We ran PBE+D3(BJ) on ordered In0.5Ga0.5Se0.5Te0.5 (No. 160) (+3% equibiaxial strain in (0001)) and found that its lattice constant a is 4.181 Å, its lattice constant c is 24.30 Å, its density is 5.295 g/cm³, its mean distance to the nearest neighbour is 2.667 Å, its shortest distance from Se to its first shell of neighbours is 2.698 Å and its longest distance from Se to its first shell of neighbours is 2.698 Å.
We ran PBEsol on hcp Cu (No. 194) and found that its lattice constant a is 2.525 Å, its lattice constant c is 4.117 Å, its density is 9.283 g/cm³ and its mean distance to the nearest neighbour is 2.523 Å. In experiments on Cu (Fm-3m), the density is 8900 kg/m³ (300 K).
When ordered Ba0.5Sr0.5TiO3 (No. 123) (+1.2% equibiaxial strain in (110)) is calculated with PBEsol, the lattice constant a is 5.588 Å, the lattice constant c is 3.984 Å, the density is 5.564 g/cm³, the mean distance to the nearest neighbour is 2.135 Å, the shortest distance from Ba to its first shell of neighbours is 2.794 Å and the longest distance from Ba to its first shell of neighbours is 2.827 Å.
We ran PBE on W2TaN3 (No. 187) (+2% equibiaxial strain in (0001)) and found that its lattice constant a is 2.957 Å, its lattice constant c is 8.554 Å, its density is 15.14 g/cm³, its mean distance to the nearest neighbour is 2.219 Å, its shortest distance from Ta to its first shell of neighbours is 2.240 Å and its longest distance from Ta to its first shell of neighbours is 2.240 Å.
We ran PBE+D3(BJ) on SnZrSe4 (No. 164) and found that its lattice constant a is 3.788 Å, its lattice constant c is 12.08 Å, its density is 5.817 g/cm³ and its mean distance to the nearest neighbour is 2.706 Å.
We ran PBE+D3(BJ) on CuSe (No. 129) (+1.6% strain applied along the [110] axis) and found that its lattice constant a is 3.729 Å, its lattice constant c is 5.212 Å, its density is 6.532 g/cm³, its mean distance to the nearest neighbour is 2.426 Å, its shortest distance from Cu to its first shell of neighbours is 2.426 Å and its longest distance from Cu to its first shell of neighbours is 2.665 Å. Experimentally, unstrained CuSe (klockmannite, P63/mmc) has a density of 5.99 g/cm³ (natural mineral).
When Al4PtCoCu2 (No. 65) (+1% equibiaxial strain in (100)) is calculated with PBEsol, the lattice constant a is 5.807 Å, the lattice constant b is 11.90 Å, the lattice constant c is 2.994 Å, the density is 7.850 g/cm³, the mean distance to the nearest neighbour is 2.528 Å and the shortest distance from Pt to its first shell of neighbours is 2.603 Å.
When BiHgO2 (No. 99) (under an applied pressure of 8 GPa) is calculated with PBE, the lattice constant a is 3.920 Å, the lattice constant c is 4.225 Å, the density is 11.30 g/cm³, the mean distance to the nearest neighbour is 2.274 Å, the shortest distance from Hg to its first shell of neighbours is 2.373 Å and the longest distance from Hg to its first shell of neighbours is 2.373 Å.
We ran PBEsol on PtNiSi2 (Pmn21) (at 12 GPa) and found that its lattice constant a is 3.438 Å, its lattice constant b is 5.243 Å, its lattice constant c is 5.631 Å, its density is 10.14 g/cm³, its mean distance to the nearest neighbour is 2.306 Å and its shortest distance from Si to its first shell of neighbours is 2.301 Å.
When In2AlP3 (P-3m1) is calculated with PBE, the lattice constant a is 3.810 Å, the lattice constant c is 9.333 Å, the density is 4.947 g/cm³ and the mean distance to the nearest neighbour is 2.654 Å.
We ran PBE on FeTm3P3 (No. 12) and found that its lattice constant a is 10.49 Å, its lattice constant b is 3.825 Å, its lattice constant c is 13.80 Å and its β of the conventional cell is 112.0 °.
When CoTmP (No. 62) is calculated with PBE, the lattice constant a is 6.535 Å, the lattice constant b is 3.903 Å and the lattice constant c is 7.210 Å.
We ran PBEsol on TaYO4 (No. 65) and found that its lattice constant a is 6.906 Å, its lattice constant b is 7.109 Å, its lattice constant c is 3.211 Å, its density is 7.033 g/cm³ and its mean distance to the nearest neighbour is 2.022 Å. In the lab, TaYO4 (phase not stated) shows a density of 7.5 g/cm³ (Nb-activated phosphor).
We ran PBEsol on Ni4HfZrSi4 (Cmmm) (-0.5% uniaxial strain along [010]) and found that its lattice constant a is 5.276 Å, its lattice constant b is 9.565 Å, its lattice constant c is 5.274 Å, its density is 7.696 g/cm³, its mean distance to the nearest neighbour is 2.367 Å and its shortest distance from Zr to its first shell of neighbours is 2.876 Å.
When HfTiSi2O8 (Pmmm) is calculated with r2SCAN, the lattice constant a is 2.887 Å, the lattice constant b is 6.313 Å, the lattice constant c is 6.403 Å, the density is 5.841 g/cm³, the mean distance to the nearest neighbour is 1.850 Å and the shortest distance from Ti to its first shell of neighbours is 1.883 Å.
We ran r2SCAN on Zr5C2N3 (No. 166) (+1.5% equibiaxial strain in (0001)) and found that its lattice constant a is 3.331 Å, its lattice constant c is 39.82 Å, its density is 6.797 g/cm³, its mean distance to the nearest neighbour is 2.322 Å, its shortest distance from C to its first shell of neighbours is 2.323 Å and its longest distance from C to its first shell of neighbours is 2.332 Å.
When Ni2Co3Si10 (No. 71) (-3% equibiaxial strain in (001)) is calculated with PBEsol, the lattice constant a is 3.651 Å, the lattice constant b is 5.173 Å, the lattice constant c is 19.27 Å, the density is 5.246 g/cm³, the mean distance to the nearest neighbour is 2.256 Å and the shortest distance from Co to its first shell of neighbours is 2.246 Å.
When AuAg2In3 (Fmm2) is calculated with PBEsol, the lattice constant a is 5.471 Å, the lattice constant b is 9.626 Å, the lattice constant c is 9.401 Å, the density is 10.16 g/cm³ and the mean distance to the nearest neighbour is 2.821 Å.
We ran PBE on antiperovskite ZnCo3C and found that its lattice constant a is 3.733 Å, its density is 8.114 g/cm³ and its mean distance to the nearest neighbour is 2.021 Å.
We ran PBEsol on NiCo4Si10 (No. 87) and found that its lattice constant a is 8.407 Å, its lattice constant c is 5.327 Å, its density is 5.075 g/cm³, its mean distance to the nearest neighbour is 2.298 Å, its shortest distance from Ni to its first shell of neighbours is 2.324 Å and its longest distance from Ni to its first shell of neighbours is 2.324 Å.
When Ni2Gd2Mg (No. 127) is calculated with PBE+U, the lattice constant a is 7.396 Å and the lattice constant c is 3.804 Å. As measured, it has a = 7.438, c = 3.753 Å (single crystal, single-crystal X-ray diffraction).
We ran PBE+D3(BJ) on W2MoS6 (Cm) and found that its lattice constant a is 12.17 Å, its lattice constant b is 3.156 Å, its lattice constant c is 9.452 Å, its density is 6.994 g/cm³, its mean distance to the nearest neighbour is 2.403 Å and its β of the conventional cell is 120.9 °.
We ran PBE on Be2CsBO3F2 (No. 155) and found that its lattice constant a is 4.493 Å, its lattice constant c is 21.88 Å, its density is 3.226 g/cm³ and its mean distance to the nearest neighbour is 1.640 Å. When it is measured, a = 4.439, c = 21.125 Å (single crystal).
When VTi3O8 (No. 71) (+0.5% strain applied along the [010] axis) is calculated with PBE, the lattice constant a is 5.878 Å, the lattice constant b is 6.564 Å, the lattice constant c is 6.566 Å, the density is 4.228 g/cm³, the mean distance to the nearest neighbour is 1.943 Å and the shortest distance from O to its first shell of neighbours is 1.922 Å.